In the lab, SiO2 (P42/mnm) shows a highest zone-centre phonon of 966.2 cm⁻¹ (Raman). According to non-SCC DFTB (tight binding), β-tridymite SiO<sub>2</sub> (space group P6<sub>3</sub>/mmc) (remark: without LO-TO splitting) has a highest zone-center phonon frequency of 1277 cm-1.
When BiFeO3 (R3c) is measured, the volume is 12.47 Å³/atom (295 K, diffraction). According to DFT (PBE), rhombohedral BiFeO3 (space group R3c) (remark: not the ground state) has a volume of 12 Å³/atom.
At the DFT (PBE) level, orthorhombic MoFeB (space group Fmmm) (+2% biaxial strain parallel to (001)) shows a longest distance from Fe to its first shell of neighbours of 2.967 Å and a strain normal to the (001) plane of -1.405 %.
According to SevenNet-0+D3(BJ) (machine-learned potential), tetragonal GeSiC<sub>2</sub> (space group P-4m2) (-1.5% biaxial strain parallel to (001)) has a volume of 11 Å³/atom.
At the optB88-vdW level, tetragonal Ba<sub>2</sub>SnPbO<sub>6</sub> (space group I4/m) shows a formation energy of -2.2 eV/atom.
According to DFT (PBE), rhombohedral In<sub>2</sub>GaAlO<sub>6</sub> (space group R3) has a mean electron effective mass of 0.23 m_e.
When CaMg2Sb2 (P-3m1) is measured, the density is 3.95 g/cm³ (Al2CaSi2 type, direct density measurement) and a = 4.66, c = 7.58 Å (diffraction). According to DFT (PBEsol), CaMg2Sb2 (space group P-3m1) has a density of 3.960 g/cm³, a mean distance to the nearest neighbour of 2.920 Å, a lattice constant a of 4.642 Å, a lattice constant c of 7.463 Å and a mean distance from the Sb site to its 7 nearest neighbours of 3.018 Å.
At the DFT (PBE) level, tetragonal Fe<sub>2</sub>PtPd (space group P4/mmm) (-1% biaxial strain parallel to (100)) shows a volume of 14 Å³/atom.
According to DFT (PBEsol), MgCdZn2O4 (space group P4mm) has a volume of 13 Å³/atom.
According to DFT (PBE), monoclinic SnGeBi<sub>2</sub>Te<sub>5</sub> (space group Cm) ([100] axis strained uniaxially by +3.6%) has a theoretical band gap of 0.0 eV.
At the MACE-MPA-0 (machine-learned potential) level, orthorhombic HfSnSi<sub>2</sub>O<sub>8</sub> (space group Immm) shows a formation energy of -2.6 eV/atom.
According to PET-OMAD-S (machine-learned potential), orthorhombic In<sub>2</sub>PbP<sub>2</sub> (space group Cmcm) has a lowest optical phonon at the zone centre (negative if imaginary) of 29.99 cm⁻¹.
According to MACE-MPA-0 (machine-learned potential), rhombohedral InAg<sub>7</sub>O<sub>4</sub> (space group R-3m) (remark: doubtful: it relaxed to a cell whose proportions differ from the given one's by over 8%; without LO-TO splitting) has a highest zone-center phonon frequency of 491 cm-1.
At the DFT (PBE) level, CuAu-ordered GaAlN<sub>2</sub> ([001] axis strained uniaxially by +1.5%) shows an energy relative to the unstrained cell of 1.310 meV/atom and a uniaxial stress, positive in tension of 2.631 GPa.
In the lab, YIr (Pm-3m) shows a volume of 19.65 Å³/atom (diffraction). At the SevenNet-0 (machine-learned potential) level, B2 YIr (space group Pm-3m) shows a volume of 20 Å³/atom.
According to rVV10, rhombohedral Ge<sub>2</sub>C<sub>3</sub> (space group R-3m) has a lattice constant a of 2.908 Å, a lattice constant c of 47.56 Å, a density of 5.187 g/cm³, a mean distance to the nearest neighbour of 1.791 Å, a shortest distance from Ge to its first shell of neighbours of 1.930 Å and a longest distance from Ge to its first shell of neighbours of 2.555 Å.
According to MACE-MPA-0 (machine-learned potential), Li2NbAsO6 (space group R3) has an elastic constant C44 of 13.48 GPa, a Poisson's ratio (Hill average) of 0.319, a longitudinal speed of sound in a polycrystal of 5.206 km/s, a transverse speed of sound in a polycrystal of 2.684 km/s and an elastic Debye temperature of 404.2 K.
Experimentally, unstrained LuSi2 (P6/mmm) has a volume of 16.44 Å³/atom (diffraction). According to DFT (PBE), AlB2-type LuSi<sub>2</sub> (+1.5% biaxial strain parallel to (0001)) has a volume of 19 Å³/atom.
According to DFT (PBE), MgCu2Se2 (space group P-4m2) (-0.5% uniaxial strain along [100]) has a lattice constant c of 5.371 Å, a density of 5.079 g/cm³, a mean distance to the nearest neighbour of 2.542 Å, a shortest distance from Se to its first shell of neighbours of 2.510 Å, a longest distance from Se to its first shell of neighbours of 2.602 Å and a mean transverse strain of 0.183 %.
According to DFT (PBEsol), hexagonal FeCo<sub>2</sub> (space group P-6m2) (-2.4% biaxial strain parallel to (0001)) (remark: doubtful) has a net magnetic moment of 0.6 μB/atom.
At the r2SCAN meta-GGA level, C15 CaAl2 (space group Fd-3m) (at 2 GPa) shows a density of states within about 0.2 eV of the Fermi level of 0.420 states/eV per atom.
According to PET-OMat-S (machine-learned potential), Zr3C2N (space group P-31m) has a lowest optical phonon at the zone centre (negative if imaginary) of 183.6 cm⁻¹.
According to revPBE, a nanosheet of HAlO<sub>2</sub> (ΔL/L<sub>0</sub> = +2.4% along the in-plane direction orthogonal to a shortest lattice vector, other dimensions clamped) has a hole mass (harmonic mean over directions) of 0.778 m_e, an energy relative to the unstrained cell of 3.545 meV/atom and a uniaxial stress, positive in tension of 3.345 N/m.
At the RPBE level, monoclinic TiSi<sub>2</sub>O<sub>6</sub> (space group C2) (-1.5% biaxial strain parallel to (001)) shows a hole mass (harmonic mean over directions) of 2.829 m_e, an energy relative to the unstrained cell of 1.429 meV/atom and a mean in-plane stress, positive in tension of -1.012 GPa.